β-brass (CuZn) (Pm-3m); optB88-vdW; a-axis lattice constant: 2.961 Å [measured: a = 2.951 Å (CsCl type (B2))]
Mn4Nb2O9 (P-3c1, trigonal); r2SCAN+D3 (remark: D3 may have made this false); Mn spin moment: 4.10 μ_B [measured: ordered moment 5 μB (ordered corundum, for Mn)]
Pb5Ge3O11 (P3, trigonal); r2SCANh; calculated direct gap Eg^dir: 3.57 eV [measured: band gap 3.2 eV (single crystal, approximate)]
Ba3Bi2TeO9 (P-3c1); BLYP; heat of formation: -1.92 eV per atom
Y2C electride; SCAN; a-axis lattice constant: 3.614 Å; unit-cell edge length c: 18.365 Å [measured: a = 3.625, c = 17.964 Å (diffraction)]
geikielite (MgTiO3) (R-3, rhombohedral); rev-vdW-DF2; heat of formation: -3.15 eV per atom [measured: formation enthalpy -1571.1 kJ/mol, or -3.2567 eV/atom (298 K)]
spinel CdCr2Se4; revTPSS; heat of formation: -0.58 eV per atom
spinel MnFe2O4 (Fd-3m, cubic); optB86b-vdW; net magnetic moment μ: 0.71 Bohr magnetons per atom [measured: saturation moment per atom 0.657 μB (spinel, approximate)]